Simulation summary

Experimentally, CaGe4O9 (hexagonal) has a density of 4.61 g/cm³. Calculations on CaGe4O9 (C2) with DFT (r2SCAN) yield a ρ of 4.63 g/cm³, a signed distance to the hull of all other phases (positive above) of 35 meV atom⁻¹ and a cohesive energy of 5.10 eV/atom.

Calculations on VCuSi (P4/nmm) with DFT (r2SCAN) yield a calculated band gap of 0.0 eV.

Calculations on potassium zinc indium fluoride (K11Zn8InF28) (C2/m) with r2SCAN+rVV10 yield a self-trapping energy of the hole polaron of 1.57 eV and a hole polaron level above the VBM of 3.18 eV.

Calculations on Ag3As2O7 (11-1) (C2/c) with DFT (r2SCAN) yield a γ_surf of 0.4 J m-2.

Calculations on WB2S4 (P-6m2) with HSE06+D3 yield a calculated band gap of 2.0 eV.

With r2SCAN+rVV10, we obtain for Ba2GdO3I (P4/nmm) a volume of 23 Å3/atom.

Calculations on the (001) surface plane of cesium palladium antimonide (CsPd2Sb2) (I4/mmm) with r2SCAN+rVV10 yield a γ_surf of 0.4 J m-2.

Experiment gives IrTe2 (P-3m1) a bulk modulus of 126 GPa. Calculations on CdI2-type IrTe2 with r2SCAN+rVV10 yield a bulk modulus K of 63 GPa.

As measured, ZnSc2Se4 (Fd-3m) has a band gap of 1.35 eV (powder, diffuse reflectance). With DFT (r2SCAN), we obtain for spinel ZnSc2Se4 a calculated band gap of 0.5 eV.

Calculations on Na2ZnSiSe4 (I-42m) with r2SCAN+rVV10 yield a bulk modulus K of 34 GPa.

With r2SCANh, we obtain for Mg11As4Se5 (I-4m2) a formation energy from the elements of -1.1 eV/atom.

With DFT (r2SCAN), we obtain for vanadium antimonide (VSb) (Cmcm) (elements: metals) (remark: another defect is cheaper) a minimum site-exchange energy of two unlike atoms of 5.04 eV.

Calculations on manganese scandium hafnium oxide (MnSc14HfO24) (P-1) with PBE0 yield a formation energy from the elements of -3.6 eV/atom.

With r2SCAN+U, we obtain for iron chromium vanadium oxide (Fe2CrV3O12) (P-1) a bulk modulus K of 103 GPa.

With hybrid DFT (HSE06), we obtain for intermetallic TiPd2CuIn2 (P-3m1) a largest local moment of 0.92 Bohr magnetons, a J_s of 0.00 T and an E(lowest non-FM order) − E(FM) of -33 meV per magnetic atom.

With r2SCAN+rVV10, we obtain for anti-Ruddlesden-Popper Sr4P2O (110) a γ_surf of 0.8 J m-2.

With DFT (r2SCAN), we obtain for the (100) surface plane of manganese oxide (MnO) (I-4m2) an adsorption energy of the undissociated H2 molecule with the r²SCAN meta-GGA of -0.13 eV.

Calculations on intermetallic Mn2Ga3 (P4/m) with DFT (r2SCAN) yield a bulk modulus K of 90 GPa.

With DFT (r2SCAN), we obtain for Ti9Si12Se2S (F222) a calculated band gap of 0.0 eV.

With r2SCAN+rVV10, we obtain for TlGa3(BO3)4 (R32) a magnetic moment per atom of 0.0 μB/atom.

Calculations on titanium tin tungsten oxide (Ti8Sn15WO48) (Cmm2) with hybrid DFT (HSE06) yield a formation energy from the elements of -2.2 eV/atom.

With HSE06+TS (on r2SCAN+U+rVV10's structures), we obtain for Cu(NO3)2 (P21/c) (scheme: MBD-FI, parts: layers) an exfoliation energy per unit area (HSE06+TS-vdW) of 14.2 meV/Å^2.

Calculations on Nb2Si2AsP (001) (Pmma) (slab: large) with BEEF-vdW, on RPBE's structures yield a BEEF-vdW hydrogen adsorption energy E_ads of -0.34 eV.

Calculations on Hf9SbTe17 (P3m1) with DFT (r2SCAN) yield a formation energy from the elements of -0.9 eV/atom.

With r2SCAN+rVV10, we obtain for Cs2TeO4 (100) (Pnma) a γ_surf of 0.3 J m-2.

Calculations on IrSbI (P-3m1) with hybrid DFT (HSE06) yield a calculated band gap of 1.4 eV.

Calculations on niobium manganese aluminum silicide (Nb4MnAlSi2) (I4/mcm) (compare: mixture) with RPBE yield a GGA-RPBE atomic volume of 15.95 Å3/atom, a ΔE_f (RPBE) of -0.458 eV/atom and a maximum local magnetic moment (RPBE) of 2.43 Bohr magnetons.

With DFT (r2SCAN), we obtain for lithium magnesium chromium fluoride (LiMg4CrF12) (P21212) a volume of 11 Å3/atom.

Calculations on titanium zinc antimonide (TiZnSb) (P4/nmm) with DFT (r2SCAN) yield a volume of 19 Å3/atom.

With DFT (r2SCAN), we obtain for the (113) surface plane of iridium platinum copper silicide (Ir3Pt19Cu2Si12) (P-42m) (remark: on the Ir3Pt7Cu2 side of (113), next to Ir) an E_a(CH4* dissociation, r2SCAN) of 0.47 eV, a DFT-r2SCAN reaction barrier for CH4 dissociation starting from the free molecule and clean surface of 0.34 eV, a r2SCAN dissociative adsorption energy of CH4 (adjacent fragments) of -0.10 eV and a CH4 dissociation TS energy (r2SCAN) of 0.34 eV.

With the study of adsorption in HSE06 (starting from r2SCAN's structures), we obtain for intermetallic Cu3Al (001) (Pmmn) a HSE06 adsorption energy of H of -0.34 eV, an adsorption energy E_ads of CO calculated with the HSE06 hybrid functional of -0.59 eV and a HSE06 adsorption energy difference E_ads(H) − E_ads(CO) of 0.25 eV.

Calculations on the (010) surface of Mn6ZnB6 (Cmmm) with DFT-PBEsol yield a γ_surf of 2.0 J m-2.